According to MEAM (force field), Ti5Co11 (P4mm) has a lowest zone-centre optic mode frequency (negative when imaginary) of 82.23 cm-1.
At the HSE06 level, Li3N (P6/mmm) shows a calculated band gap of 2.0 eV. Experimentally, Li3N (P6/mmm) has a band gap of 2.2 eV (300 K).
At the HSE06@PBE level, AgLuS2 (I4_1/amd, #141) shows a calculated band gap of 1.7 eV.
According to PBE, Nb2CN (Imm2, #44) (+1.5% biaxial strain in the (010) plane) has an electronic DOS in a window of about ±0.2 eV centered on the Fermi energy of 0.537 states/eV per atom, a mean Fermi speed of 3.314 10⁵ m/s, an energy relative to the unstrained structure of 9.984 meV/atom and an average in-plane stress (tensile positive) of 9.423 GPa.
At the LDA level, TiSiO4 (Cc, #9) (remark: doubtful: it includes the strain energy of another functional's geometry) shows an E_form of -3.1 eV/atom.
According to PBE, Nb2TaHfN4 (P3m1, #156) (P3m1 order with 10% unlike pairs) has a mass density of 11.37 g/cc, a mean nearest-neighbor separation of 2.216 Å, a lattice parameter a of 3.018 Å and a unit-cell edge length c of 22.26 Å.
According to PET-OMAD-S (machine-learned potential), TaNb4N5 (R-3m) (at 6 GPa) has a mean atomic volume of 10 Å^3/atom.
At the PBEsol level, rock salt SrS shows a mean electronic dielectric constant ε∞ of 4.866, an orientationally averaged refractive index in the long-wavelength limit of 2.206 and an optical birefringence (extraordinary minus ordinary) of 0.000. When SrS (Fm-3m) is measured, the electronic permittivity is 4.4 (rock-salt) and the refractive index is 2.107 (at 589 nm, tabulated sodium D-line value).
At the vdW-DF2 level, LuScO3 (R-3c, #167) (on the lattice of YLuO3) shows a calculated band gap of 2.8 eV.
According to PBE, Nb3Sc (P2/m, #10) (-1% uniaxial strain along [100]) has a mean atomic volume of 19 Å^3/atom.
According to PBE+D3(BJ), NbSe2 (P63/mmc) (at 3 GPa) has a lattice parameter a of 3.383 Å, a unit-cell edge length c of 11.86 Å, a mass density of 7.089 g/cc, a mean nearest-neighbor separation of 2.578 Å, a smallest first-neighbour distance of selenium of 2.578 Å and a longest Se bond length in the first coordination shell of 2.578 Å. In the lab, NbSe2 (P63/mmc) at ambient pressure shows a density of 6.3 g/cm³. In the lab, NbSe2 (hexagonal, P63/mmc) at ambient pressure shows a = 3.45 Å.
At the PBEsol level, CdMnBa2O4 (P4/mmm, #123) (+1.2% biaxial strain in the (001) plane) shows a magnetic moment per atom of 0.0 μB/atom.
At the PBE level, Cr2Y2O3S3 (P-4m2, #115) shows an electronic DOS in a window of about ±0.2 eV centered on the Fermi energy of 0.351 states/eV per atom, a spin polarization near the Fermi level of 93.56 % and a largest single-site spin moment (m_max) of 2.159 μ_B.
According to r²SCAN, a freestanding sheet of HgCl2 has an E_form of -0.8 eV/atom.
According to SevenNet-0 (machine-learned potential), YKS2 (R-3m, #166) has a mean atomic volume of 26 Å^3/atom. When it is measured, the volume is 25.54 Å³/atom (293 K, diffraction).
At the PET-OMat-S (machine-learned potential) level, Al12MoNbTi2 (P4/mmm, #123) shows a bulk elastic modulus of 114 GPa.